Computed values

L12 Ni3Fe [#221], +1.6% equibiaxial strain in (110)
functional: SevenNet-l3i5 (machine-learned potential)
atomic volume: 11.3 A^3/atom
expt.: unstrained Ni3Fe (Pm-3m): volume = 11.14 Å³/atom (diffraction)

wurtzite InSb [P63mc]
functional: PBE+D3(BJ)
atomic volume: 35.4 A^3/atom
expt.: InSb (F-43m): volume = 33.85 Å³/atom (diffraction)

tetragonal sodium lanthanum titanate (NaLaTi2O6) [#121]
functional: rev-vdW-DF2
atomic volume: 11.6 A^3/atom

cubic strontium zirconium hafnium oxide (Sr2ZrHfO6) [#225]
functional: MACE-MPA-0 (machine-learned potential)
atomic volume: 14.5 A^3/atom

Fe3Ni5 [Pm]
functional: MACE-MPA-0 (machine-learned potential)
atomic volume: 11.3 A^3/atom

monoclinic Ge3Si13 [#8], -0.8% equibiaxial strain in (001)
functional: GFN1-xTB (tight binding)
atomic volume: 22.2 A^3/atom

monoclinic AuCuSnBi intermetallic [#10], uniaxial strain ε = +1.6% along [010]
functional: DFT (PBE)
atomic volume: 23.0 A^3/atom

trigonal strontium titanium vanadium telluride (Sr2TiVTe6) [#164]
functional: MACE-MPA-0 (machine-learned potential)
atomic volume: 30.9 A^3/atom

monoclinic Mg4Se3Te [#8], +1.5% equibiaxial strain in (001)
functional: PET-MAD-S 1.6 (machine-learned potential)
atomic volume: 28.5 A^3/atom

monoclinic GaVS2Se2 [#6]
functional: PBE+D3(BJ)
atomic volume: 19.5 A^3/atom

PbHfO2S [P4/mmm], at 10 GPa
functional: DFT (PBEsol)
atomic volume: 16.0 A^3/atom

HgSO4 [F-43m], at 4 GPa
functional: PET-MAD-S 1.6+D3(BJ) (machine-learned potential)
atomic volume: 23.3 A^3/atom
expt.: HgSO4 (Pmn21) at ambient pressure: volume = 12.65 Å³/atom (diffraction)

cubic barium titanium oxide
functional: DFT (PBEsol)
atomic volume: 12.6 A^3/atom
expt.: volume = 13.61 Å³/atom (diffraction)

monoclinic Ge4Se3Te [#6], -1% equibiaxial strain in (001)
functional: rev-vdW-DF2
atomic volume: 24.3 A^3/atom

TaVSe5 [Pmm2]
functional: PET-MAD-S 1.6 (machine-learned potential)
atomic volume: 31.9 A^3/atom

Na3As-type rubidium arsenide [#194]
functional: MACE-MPA-0 (machine-learned potential)
atomic volume: 43.8 A^3/atom

tetragonal barium strontium tin oxide (Ba2SrSn3O9) [#123], -3% equibiaxial strain in (001)
functional: rigid-ion Morse (force field)
atomic volume: 13.3 A^3/atom

rhombohedral Al3NO3 [#166], uniaxial strain ε = +1% along [0001]
functional: PET-OMat-S+D3(BJ) (machine-learned potential)
atomic volume: 9.2 A^3/atom

Mg2CdHgTe4 [Cm], -1.5% biaxial strain in the (001) plane
functional: DFT (PBEsol)
atomic volume: 33.5 A^3/atom

orthorhombic molybdenum tungsten oxide (MoWO5) [#26]
functional: PET-OMat-S (machine-learned potential)
remark: doubtful: it relaxed to a cell whose proportions differ from the given one's by over 8%
atomic volume: 16.7 A^3/atom

trigonal indium gallium aluminum nitride (InGaAlN3) [#156], uniaxial strain ε = +3.6% along [0001]
functional: PET-MAD-S 1.6 (machine-learned potential)
atomic volume: 12.6 A^3/atom

tetragonal AgCuSn intermetallic [#107], at 4 gigapascals
functional: DFT (PBE)
atomic volume: 17.5 A^3/atom

rhombohedral zinc tin nitride (ZnSnN2) [#160]
functional: PBE+D3(BJ)
atomic volume: 13.8 A^3/atom

In3GaP4 [Cm]
functional: PET-OMat-S (machine-learned potential)
atomic volume: 25.0 A^3/atom

B20 manganese monosilicide [#198], uniaxial strain ε = -1.2% along [110]
functional: MACE-MPA-0 (machine-learned potential)
atomic volume: 11.7 A^3/atom
expt.: unstrained MnSi (P213): volume = 11.82 Å³/atom (diffraction)

Ba2HfZrTe6 [P-3m1], at 2 GPa
functional: DFT (PBE)
atomic volume: 33.1 A^3/atom

monoclinic InSbTe3 [#9]
functional: DFT (PBE)
atomic volume: 38.5 A^3/atom

hexagonal lithium arsenide (Li3As) [#194]
functional: DFT (PBE)
atomic volume: 16.1 A^3/atom
expt.: volume = 16.27 Å³/atom (diffraction)

monoclinic HfSi3C2Ge2 [#6]
functional: DFT (PBE)
atomic volume: 15.3 A^3/atom

hexagonal AlBNAs [#187]
functional: PBE+D3(BJ)
atomic volume: 15.2 A^3/atom

trigonal Cu2ZnSiO4 [#164]
functional: MACE-MPA-0 (machine-learned potential)
atomic volume: 10.9 A^3/atom

Ti2PtPdSi4 [Pm]
functional: MACE-MPA-0 (machine-learned potential)
atomic volume: 14.6 A^3/atom